Bulk modulus: calculated and measured

Na2O (Fm-3m). Calculations give 53 GPa with DFT-r2SCAN, 45.33 GPa with DFT-PBE, 49.1 GPa with PET-OMAD-S (machine-learned potential), 53 GPa with r2SCAN+U, 57.59 GPa with DFT (LDA) and 48.59 GPa with DFT-PBEsol. In the lab it is 55.6 GPa (synchrotron powder X-ray diffraction in a diamond anvil cell).

PtO2 (Pa-3). Calculations give 289 GPa with DFT-r2SCAN. Measurements give 314 GPa.

anatase (TiO2). Calculations give 199 GPa with DFT-r2SCAN, 192.7 GPa with DFT (LDA), 198 GPa with r2SCAN+U, 190.4 GPa with DFT-PBEsol, 194.1 GPa with LDA+U, 176.4 GPa with Buckingham (force field), 180.8 GPa with DFT-PBE and 182.2 GPa with PET-MAD-S 1.6 (machine-learned potential). In the lab it is 190 GPa (anatase, 298 K, isothermal).

NaMgF3 (Pnma). Calculations give 78 GPa with DFT-r2SCAN, 79.1 GPa with r2SCAN+D4, 73 GPa with B3LYP, 67.4 GPa with DFT-PBE, 80.8 GPa with r2SCAN+D3, 84.6 GPa with DFT (LDA), 73.6 GPa with PBE0 and 71.75 GPa with DFT-PBEsol. Experiment gives 75.7 GPa (orthorhombic perovskite, 298 K, adiabatic, isotropic average), 75.6 GPa (single crystal, Brillouin scattering) and 81 GPa (orthorhombic perovskite, powder, XRD equation of state).

GdH3 (P-3c1). Calculations give 78.3 GPa with DFT-r2SCAN. Measurements give 80 GPa (hcp, pressure derivative fixed at 4, X-ray compression).

matlockite-type SrClF. Calculations give 49.9 GPa with DFT-HSE06, 54.7 GPa with r2SCANh, 46.97 GPa with DFT-PBE, 50.7 GPa with revTPSS, 50.5 GPa with PBE0, 54 GPa with DFT-r2SCAN, 54.43 GPa with DFT-PBEsol and 63.9 GPa with DFT (LDA). Measurements give 61 GPa and 53.7 GPa.

δ-CsPbI3 (Pnma). Calculations give 15.9 GPa with r2SCAN+rVV10. Measurements give 27.7 GPa (orthorhombic Pnma, 298 K, synchrotron XRD) and 14 GPa (powder, synchrotron XRD in a diamond anvil cell).

TaB (Cmcm). Calculations give 303 GPa with DFT-PBEsol, 305 GPa with r2SCAN+rVV10, 266.4 GPa with PET-OMAD-S (machine-learned potential), 301 GPa with DFT-r2SCAN and 287 GPa with DFT-PBE. In the lab it is 302 GPa (compression measurement).